Resistivity at 300 K: theory against experiment

fluorite-type AuAl2: calculated: PBEsol with spin–orbit coupling 6.9 μΩ cm; r2SCAN 5.991 μΩ cm; PBEsol 5.769 μΩ cm; the Boltzmann equation for a metal (on r2SCAN's electron-phonon coupling, with PBEsol's spin-orbit correction) 7.16 μΩ cm | experiment: 7.9 μΩ cm (face-centred cubic); 8 μΩ cm
PdCrO2 (R-3m): calculated: PBEsol 6.9 μΩ cm | experiment: 8.2 μΩ cm (delafossite, paramagnetic, single crystal, in the basal plane, 295 K, transport on bar-shaped crystals); 9 μΩ cm (delafossite, in the basal plane, 295 K, electrical transport)
cubic perovskite SrFeO3: calculated: PBEsol 21 μΩ cm | experiment: 2000 μΩ cm (300 K); 1000 μΩ cm (cubic perovskite, 298 K)
ThCr2Si2-type BaRu2As2: calculated: PBEsol 26.09 μΩ cm; r2SCAN 28.56 μΩ cm | experiment: 170 μΩ cm (polycrystal, 310 K, DC four-probe)
CrB-type YGe (Cmcm): calculated: PBEsol 25.18 μΩ cm; r2SCAN 28.23 μΩ cm | experiment: 79 μΩ cm (298 K)
Ni2B (I4/mcm): calculated: PBEsol 8.154 μΩ cm; r2SCAN 8.2 μΩ cm; phonons alone in r2SCAN, at 300 K 8.13 μΩ cm | experiment: 14 μΩ cm (298 K)
monoclinic NbTe2 (C2/m): calculated: PBEsol with spin–orbit coupling 97 μΩ cm | experiment: 260 μΩ cm (ceramic, 300 K, sintered bar)
RuB2 (Pmmn): calculated: r2SCAN 28.36 μΩ cm; phonons alone in r2SCAN, at 300 K 28.36 μΩ cm; PBEsol 29.47 μΩ cm | experiment: 22.5 μΩ cm (orthorhombic layered, puckered boron honeycomb, 315 K, electrical transport)
B2 YZn (Pm-3m): calculated: PBEsol 64.66 μΩ cm; r2SCAN 40.07 μΩ cm | experiment: 30 μΩ cm (β' (ordered beta-brass type), single crystal, 298 K, approximate value)
LaPt3Si (P4mm): calculated: the Boltzmann equation for a metal (on r2SCAN's electron-phonon coupling, with PBEsol's spin-orbit correction) 36.3 μΩ cm | experiment: 57.3 μΩ cm (polycrystal, 295 K)
fcc Au: calculated: r2SCAN 2.886 μΩ cm; PBEsol 2.406 μΩ cm; PBEsol with spin–orbit coupling 2.9 μΩ cm | experiment: 2.35 μΩ cm (DC)
AlB2-type MgB2 (P6/mmm): calculated: r2SCAN 6.474 μΩ cm; PBEsol 5.77 μΩ cm | experiment: 10 μΩ cm (AlB2 type, 300 K, clean sample); 9.6 μΩ cm (polycrystal, 300 K); 8 μΩ cm (AlB2 type, 273 K); 14.4 μΩ cm (polycrystal, 300 K, fully dense, minor MgO, four-probe)
PrNi2B2C (I4/mmm): calculated: r2SCAN 16 μΩ cm; phonons alone in r2SCAN, at 300 K 16.4 μΩ cm | experiment: 33 μΩ cm (single crystal, in the basal plane, 295 K, dc four-probe)
rock-salt NdSe (Fm-3m): calculated: PBEsol 24.72 μΩ cm; r2SCAN 30.73 μΩ cm | experiment: 60 μΩ cm (NaCl type)
3R-CaSi2 (R-3m): calculated: PBEsol 34.88 μΩ cm; r2SCAN 42 μΩ cm | experiment: 33.2 μΩ cm (3-layer polytype, polycrystal, 273 K)
fcc Pb: calculated: PBEsol with spin–orbit coupling 22 μΩ cm; r2SCAN 18 μΩ cm | experiment: 20.8 μΩ cm (291 K, drawn); 20.6 μΩ cm (fcc, 298 K)